Computed values

HSE06@PBE gives a freestanding sheet of ordered As2S1.5Te1.5 (remark: doubtful) an ionization energy of 6.1 eV.
In experiments on S8O (Pca21) at ambient pressure, the volume is 23.66 Å³/atom (diffraction). rev-vdW-DF2 predicts that orthorhombic S8O (Pca21) (pressure: 2 GPa) has a volume of 20 Å3/atom.
PBEsol gives tetragonal CuGaSiTe4 (I-4) (in the unit cell of CuInSiTe4) a bulk modulus B of 26 GPa.
PBEsol predicts that Pb3MoO6 (C2/m) has an enthalpy of formation of -1.5 eV atom⁻¹.